First-principles data

Y2C3N6 in C2/m
functional: DFT-PBEsol
calculated band gap: 2.36 eV

Sr2LiAgIn4Si2 in Amm2
functional: DFT-HSE06
calculated band gap: 0.00 eV

3R-MoSe2 in R3m, +2% uniaxial strain along [0001], other dimensions held
functional: HSE12
calculated band gap: 1.77 eV
expt.: MoSe2 (3-layer polytype, R3m): optical gap = 1.51 eV (nanostructure, 2 layers, photoluminescence)

PdPtBi2O8 in P2/m, under biaxial strain of +1% in the (100) plane
functional: DFT-r2SCAN
calculated band gap: 0.00 eV

MnNi2Al3 in P4/mmm
functional: WC
calculated band gap: 0.00 eV

δ-Sb2Te, sheared by +3% between the [11-20] and [1-100] axes
functional: DFT (LDA)
calculated band gap: 0.00 eV

Li2MgF4 in Cmmm
functional: DFT-HSE06
calculated band gap: 10.12 eV

SiO2 in P2_12_12_1, (010) in-plane biaxial strain of +2%, no out-of-plane cell relaxation
functional: DFT-PBEsol
calculated band gap: 5.52 eV
expt.: unstrained SiO2 (amorphous, fused silica): band gap = 8.9 eV

CoPtAl2 in P2_1, under uniaxial strain of -0.75% in the [100] direction
functional: DFT-HSE06
calculated band gap: 0.00 eV

C11H7AuIN in P-1, at 8 GPa
functional: DFT (LDA)
calculated band gap: 1.82 eV

Ag3TlZrS4 in P-43m, under biaxial strain of -0.5% in the (001) plane
functional: DFT-r2SCAN
calculated band gap: 2.21 eV

TlPbBr3 in I4/mcm
functional: DFT-PBEsol
calculated band gap: 1.72 eV

Y2Pt3PdAl2 in P3m1, under uniaxial strain of -0.5% in the [0001] direction
functional: DFT-r2SCAN
calculated band gap: 0.00 eV

BaCo3Cu2 in P6/mmm
functional: DFT-r2SCAN
calculated band gap: 0.00 eV

VZrS2Se2 in P-3m1, under 2 GPa
functional: DFT (LDA)
calculated band gap: 0.00 eV

Ag4ZnCdO8 in F-43m, on the lattice of Cu4ZnCdO8
functional: DFT-HSE06
remark: doubtful: the cells may be in different spin or electronic states, so their differences needn't come from the stated change
calculated band gap: 0.00 eV

PtTe in R-3m
functional: rev-vdW-DF2
calculated band gap: 0.00 eV
expt.: band gap = 0 eV (a metal, no gap)

C8H4N2S2 in P2_1/c, under 4 GPa
functional: DD-r2SCANH
calculated band gap: 4.18 eV

Tl2ZnS2 in Ibam
functional: r2SCAN0
calculated band gap: 2.62 eV

TiPt3Ag2 in Cmmm
functional: BEEF-vdW
calculated band gap: 0.00 eV

Na2Ta2Se3S in P3m1
functional: B1WC
calculated band gap: 1.12 eV

LaAuZnBi2 in P3m1
functional: HSEsol
calculated band gap: 0.00 eV

Li2MgY3S6 in C2/m
functional: DFT-HSE06
calculated band gap: 0.00 eV

C2MgN2Se2 in P2_1/c, under 4.5 GPa
functional: DFT (LDA)
calculated band gap: 2.53 eV